DFT results

MS-PBEl predicts that monoclinic Ag₄Bi (C2/m) has a formation energy of 0.05 eV atom⁻¹. DFT-r2SCAN predicts that tetragonal CdAs₂ (I4₁22) has a lowest photon energy hν with α ≥ 10 μm⁻¹ of 1.854 eV, a R(589 nm) of 43.52 %, a n(589 nm) of 4.711, an extinction coefficient κ (λ = 589 nm) of 0.863, a n(193 nm) of 1.254 and an extinction coefficient κ (λ = 193 nm) of 2.249. DFT-PBEsol gives rhombohedral NaIBr₂ (R3̄m) an elastic stiffness coefficient c44 of -0.24 GPa. vdW-DF-C09 predicts that monoclinic Sc₆PAs₅ (C2/m) has a DOS within ~0.4 eV of EF of 0.147 states/eV per atom. DFT-HSE06 predicts that rocksalt YN (Fm3̄m) (-1.6% biaxial strain in the (110) plane) has a calculated band gap of 0.98 eV. Measurements on unstrained YN (Fm-3m) find a band gap of 1.5 eV. PBEsol+D3(BJ) predicts that monoclinic Ga₄Al₂P₃As₃ (Pm) (+1.2% uniaxial strain along [100]) has a hole effective mass mh* harmonically averaged over directions of 0.185 m0. r2SCAN+rVV10 predicts that Bi3GaS3Te3 (Pm) (+1.2% biaxial strain in the (001) plane) has a lowest photon energy hν with α ≥ 10 μm⁻¹ of 1.779 eV, a R(589 nm) of 47.47 %, a n(589 nm) of 5.035, an extinction coefficient κ (λ = 589 nm) of 1.387, a n(193 nm) of 0.967 and an extinction coefficient κ (λ = 193 nm) of 1.554. WC predicts that AuGe4GaSb4 (P2) (at 3 GPa) has a DOS within ~0.2 eV of EF of 0.426 states/eV per atom. DFT-r2SCAN gives trigonal CsLaPbF₆ (P31c) (P3 order with 100% unlike pairs) an average volume per atom of 17.4 Å^3/atom. LDA (VWN) gives Hf4NbFe5 (P4/mmm) (no spin) (remark: doubtful: it includes the strain energy of another functional's geometry) an E − EFM (reference started ferromagnetic) of 0.71 meV per Fe atom. DFT-PBEsol predicts that D019 WIr₃ (P6₃/mmc) (remark: doubtful) has a DOS within ~0.2 eV of EF of 0.601 states/eV per atom. r2SCAN+rVV10+SOC predicts that monoclinic CCl₃F₃Si (C2/m) has an average volume per atom of 20.1 Å^3/atom. Experiment gives it a volume of 21.24 Å³/atom (diffraction). rev-vdW-DF2 predicts that a 2D sheet of GeSeTe (on the lattice of PtSeTe) (remark: doubtful: a control may not isolate what it is meant to, or may not be quite as described) has a DOS within ~0.2 eV of EF of 0.851 states/eV per atom. DFT (LDA) gives tetragonal GeSe₂ (P4₁2₁2) (+4.5% shear strain between [100] and [001]) an average electron effective mass of 0.58 m0. DFT-PBEsol predicts that tetragonal Cs₃O₄F (I4/mmm) has an average volume per atom of 23.4 Å^3/atom. DFT-HSE06 predicts that monoclinic HgPbMn₂Te₄ (C2/m) has a maximum atom-resolved spin moment of 4.456 μB.